First-principles data

Formula, Symmetry, Method, Remark, Result, observed
CdAlAsSe, Pmn21, HSE06 hybrid DFT, -, calculated min. direct gap 1.99 eV; calculated band gap in the presence of spin-orbit coupling 1.90 eV, -
V2Ti3O9, #15, HSE06 hybrid DFT, -, calculated min. direct gap 2.35 eV; D_calc 4.50 g/cc; decomposition energy (negative if stable) 30 meV atom⁻¹, "density = 4.48 g/cm³ (schreyerite, calculated from X-ray cell)"
SrSb2F12, #115, HSE06+D3, -, calculated min. direct gap 7.71 eV; calculated band gap in the presence of spin-orbit coupling 7.67 eV; D_calc 3.65 g/cc; decomposition energy (negative if stable) 52 meV atom⁻¹, -
Cu2MgGeSe4, I-4, HSE06 hybrid DFT, -, calculated min. direct gap 1.39 eV; calculated band gap in the presence of spin-orbit coupling 1.33 eV; D_calc 4.89 g/cc; decomposition energy (negative if stable) 6 meV atom⁻¹, -
Ga4CdAs4S, #160, HSE06 hybrid DFT, -, calculated min. direct gap 1.33 eV, -
Cu2InGaTe2Se2, C2, r2SCAN+rVV10, -, calculated min. direct gap 0.35 eV, -
Sn2Be2AsP3, #5, HSEsol, -, calculated min. direct gap 1.48 eV; D_calc 4.42 g/cc; decomposition energy (negative if stable) 14 meV atom⁻¹, -
Fe4MnZnO8, #216, HSE06 hybrid DFT, -, calculated min. direct gap 1.98 eV; D_calc 5.15 g/cc; decomposition energy (negative if stable) -1 meV atom⁻¹, "Mn0.5Zn0.5Fe2O4 (alloy, spinel, Fd-3m): density = 5240.5 kg/m³ (powder, nanostructure, X-ray density, nanocrystalline, nominal composition, secondary Fe2O3 phase present, X-ray diffraction)"
gallium monoarsenide (GaAs), -, HSE06 hybrid DFT, -, calculated min. direct gap 1.45 eV; calculated band gap in the presence of spin-orbit coupling 1.33 eV, "band gap = 1.42 eV (298 K, direct), band gap = 1.42 eV (cubic, direct)"
Mg2MoO4, Pbca, r2SCAN+U, -, calculated min. direct gap 1.33 eV; calculated band gap in the presence of spin-orbit coupling 1.30 eV, -
skutterudite CoAs3, Im-3, HSE06 hybrid DFT, -, calculated min. direct gap 0.66 eV, "band gap = 0.25 eV (skutterudite, approximate)"
C4H6ON2S2, #2, HSE06 hybrid DFT, -, calculated min. direct gap 3.74 eV, -
Na2ZnSnSe4, I-4, HSE06 hybrid DFT, -, calculated min. direct gap 2.43 eV; calculated band gap in the presence of spin-orbit coupling 2.36 eV; D_calc 3.93 g/cc; decomposition energy (negative if stable) 3 meV atom⁻¹, -
zircon-type holmium(III) phosphate, -, HSE06 hybrid DFT, 4f levels left out, calculated min. direct gap 8.05 eV; calculated band gap in the presence of spin-orbit coupling 8.03 eV, -
Zn2SrAs2, #164, HSE06 hybrid DFT, -, calculated min. direct gap 1.19 eV; calculated band gap in the presence of spin-orbit coupling 1.08 eV, -
BiAlCdTe, #160, HSE06 hybrid DFT, -, calculated min. direct gap 0.58 eV; calculated band gap in the presence of spin-orbit coupling 0.00 eV; D_calc 5.90 g/cc; decomposition energy (negative if stable) 4 meV atom⁻¹, -
CdGeO3 ilmenite, R-3, HSE06 hybrid DFT, -, calculated min. direct gap 3.59 eV, -
ScCuBaTe3, #63, HSE06 hybrid DFT, -, calculated min. direct gap 1.26 eV; calculated band gap in the presence of spin-orbit coupling 0.60 eV, -
SrZnO2, Pnma, HSE06 hybrid DFT, -, calculated min. direct gap 3.84 eV, "SrZnO2 (Pnma): band gap = 3.95 eV (nanostructure, optical absorption edge)"
α-dilanthanum trisulfide, -, HSE06 hybrid DFT, -, calculated min. direct gap 1.72 eV, "La2S3 (γ, Th3P4-defect structure, I-43d): optical gap = 2.9 eV"
Zn3MgTe4, #121, r2SCANh, -, calculated min. direct gap 2.53 eV; D_calc 5.09 g/cc; decomposition energy (negative if stable) 13 meV atom⁻¹, "Zn3MgTe4 (alloy, F-43m): band gap = 2.4 eV (UV-vis-NIR transmittance)"
AgPS, #62, HSE06 hybrid DFT, -, calculated min. direct gap 1.08 eV; calculated band gap in the presence of spin-orbit coupling 0.87 eV, -
Na2Zn2C12O12·2H2O, #14, HSE06 hybrid DFT, -, calculated min. direct gap 4.58 eV, -
AlBi7Ge6O24, #146, r2SCANh, -, calculated min. direct gap 4.87 eV; calculated band gap in the presence of spin-orbit coupling 4.42 eV; D_calc 6.64 g/cc; decomposition energy (negative if stable) 59 meV atom⁻¹, -